First-principles data

Within PBEsol, RuIrPtNiAl4 (space group Pmmm) is found to have a longitudinal speed of sound in a polycrystal of 5.673 km/s, a transverse speed of sound in a polycrystal of 2.976 km/s and an elastic Debye temperature of 420.7 K.
zinc-blende cadmium(II) selenide (space group F-43m) was studied in r²SCAN+D3(BJ), where its longitudinal speed of sound in a polycrystal equals 3.638 km/s, its transverse speed of sound in a polycrystal equals 1.623 km/s and its elastic Debye temperature equals 179.0 K. When CdSe (P63mc) is measured, the longitudinal speed of sound is 3.86 km/s (300 K), the transverse speed of sound is 1.59 km/s and the Debye temperature is 181 K.
Within GFN1-xTB (tight binding), alpha-elemental tin is found to have a longitudinal speed of sound in a polycrystal of 3.794 km/s, a transverse speed of sound in a polycrystal of 1.757 km/s and an elastic Debye temperature of 181.1 K. In experiments on it, the Debye temperature is 210 K (gray). In experiments on Sn (I41/amd), the transverse speed of sound is 1.67 km/s (polycrystal, 295 K). In experiments on Sn (phase not stated), the longitudinal speed of sound is 3.32 km/s (plate (bulk) velocity).
In4Ga2Al2Sb3As5 (space group Cm) was studied in PET-OMAD-S (machine-learned potential), where its longitudinal speed of sound in a polycrystal equals 4.080 km/s, its transverse speed of sound in a polycrystal equals 2.226 km/s and its elastic Debye temperature equals 244.4 K.
Al6SbP2As3 (space group P31m) was studied in PET-MAD-S 1.6 (machine-learned potential), where its longitudinal speed of sound in a polycrystal equals 5.964 km/s, its transverse speed of sound in a polycrystal equals 3.416 km/s and its elastic Debye temperature equals 396.8 K.
Within PET-OMat-S (machine-learned potential), In3Ga3As2P3Sb (space group Pm) is found to have a longitudinal speed of sound in a polycrystal of 4.466 km/s, a transverse speed of sound in a polycrystal of 2.550 km/s and an elastic Debye temperature of 284.5 K.
Within PBEsol, mercury(II) telluride (HgTe) (space group F-43m) (remark: doubtful) is found to have a longitudinal speed of sound in a polycrystal of 2.724 km/s, a transverse speed of sound in a polycrystal of 1.250 km/s and an elastic Debye temperature of 128.6 K. When it is measured, the longitudinal speed of sound is 2.76 km/s (298 K) and the Debye temperature is 147.5 K (calorimetric, limit T to 0 K).
Within r2SCAN, In3Al3P3SbAs2 (space group Pm) is found to have a longitudinal speed of sound in a polycrystal of 5.167 km/s, a transverse speed of sound in a polycrystal of 2.901 km/s and an elastic Debye temperature of 328.2 K.
Within PBEsol, Sr4Te3S (space group Pm-3m) is found to have a longitudinal speed of sound in a polycrystal of 3.874 km/s, a transverse speed of sound in a polycrystal of 2.259 km/s and an elastic Debye temperature of 230.5 K.
Within PET-OMat-S (machine-learned potential), Si4Sn3Ge (space group P-43m) is found to have a longitudinal speed of sound in a polycrystal of 4.988 km/s, a transverse speed of sound in a polycrystal of 2.963 km/s and an elastic Debye temperature of 328.1 K.
Within LDA, NaLi2Sb (space group P63mc) is found to have a longitudinal speed of sound in a polycrystal of 4.243 km/s, a transverse speed of sound in a polycrystal of 2.562 km/s and an elastic Debye temperature of 303.0 K.
CdMg2ZnS2Se2 (space group Cmm2) was studied in PBEsol, where its longitudinal speed of sound in a polycrystal equals 4.611 km/s, its transverse speed of sound in a polycrystal equals 2.199 km/s and its elastic Debye temperature equals 255.8 K.
palladium (Pd) was studied in MACE-MPA-0 (machine-learned potential), where its longitudinal speed of sound in a polycrystal equals 4.215 km/s, its transverse speed of sound in a polycrystal equals 2.016 km/s and its elastic Debye temperature equals 270.6 K. When it is measured, the longitudinal speed of sound is 4540 m/s (fcc, 293 K), the transverse speed of sound is 1900 m/s (fcc) and the Debye temperature is 270 K (resistivity, high-temperature value, from about a third of theta to theta).
Within PET-MAD-S 1.6 (machine-learned potential), AlIn5PNAs3Sb (space group P1) is found to have a longitudinal speed of sound in a polycrystal of 4.387 km/s, a transverse speed of sound in a polycrystal of 2.353 km/s and an elastic Debye temperature of 266.2 K.
Within PET-OMAD-S (machine-learned potential), zinc-blende SnGe is found to have a longitudinal speed of sound in a polycrystal of 3.852 km/s, a transverse speed of sound in a polycrystal of 2.123 km/s and an elastic Debye temperature of 230.6 K.
fcc scandium was studied in PET-MAD-S 1.6 (machine-learned potential), where its longitudinal speed of sound in a polycrystal equals 4.947 km/s, its transverse speed of sound in a polycrystal equals 2.607 km/s and its elastic Debye temperature equals 295.3 K. As measured, Sc (P63/mmc) has a longitudinal speed of sound of 5.57 km/s (polycrystal, transducer transit time), a transverse speed of sound of 3.07 km/s and a Debye temperature of 360 K (low-temperature value).
SnGeSi4 (space group P-1) was studied in PET-OMat-S (machine-learned potential), where its longitudinal speed of sound in a polycrystal equals 6.060 km/s, its transverse speed of sound in a polycrystal equals 3.595 km/s and its elastic Debye temperature equals 416.4 K.
Al3GaPAs2Sb (space group Cm) was studied in PET-OMat-S (machine-learned potential), where its longitudinal speed of sound in a polycrystal equals 5.379 km/s, its transverse speed of sound in a polycrystal equals 3.089 km/s and its elastic Debye temperature equals 352.0 K.
monteponite (cadmium monoxide) was studied in rSCAN, where its longitudinal speed of sound in a polycrystal equals 5.223 km/s, its transverse speed of sound in a polycrystal equals 2.573 km/s and its elastic Debye temperature equals 364.6 K. In experiments on it, the Debye temperature is 415 K (cubic).
B3 zinc monoxide was studied in SevenNet-l3i5 (machine-learned potential), where its longitudinal speed of sound in a polycrystal equals 5.870 km/s, its transverse speed of sound in a polycrystal equals 2.677 km/s and its elastic Debye temperature equals 388.2 K. Measurements on ZnO (P63mc) find a longitudinal speed of sound of 6340 m/s and a transverse speed of sound of 2.84 km/s (Voigt-Reuss-Hill average of measured elastic constants). Measurements on ZnO (zincite, P63mc) find a Debye temperature of 410 K (polycrystal, 298 K, from elastic constants, 99% dense).
Within PBE, La4Hf3ZrO14 (space group R-3m) is found to have a longitudinal speed of sound in a polycrystal of 6.122 km/s, a transverse speed of sound in a polycrystal of 3.431 km/s and an elastic Debye temperature of 466.6 K.
Within PET-OMat-S (machine-learned potential), Nb3Bi (space group Pm-3n) is found to have a longitudinal speed of sound in a polycrystal of 4.343 km/s, a transverse speed of sound in a polycrystal of 1.907 km/s and an elastic Debye temperature of 237.5 K.
Within CHGNet 0.3.0 (machine-learned potential), indium monophosphide (InP) is found to have a longitudinal speed of sound in a polycrystal of 3.783 km/s, a transverse speed of sound in a polycrystal of 1.861 km/s and an elastic Debye temperature of 208.9 K. In experiments on InP (F-43m), the longitudinal speed of sound is 5.13 km/s (zincblende, 300 K), the transverse speed of sound is 3.1 km/s (zincblende, 300 K) and the Debye temperature is 321 K (zincblende, 0 K).
In3Ga2AlN6 (space group Cm) was studied in GFN1-xTB (tight binding), where its longitudinal speed of sound in a polycrystal equals 4.962 km/s, its transverse speed of sound in a polycrystal equals 2.596 km/s and its elastic Debye temperature equals 352.6 K.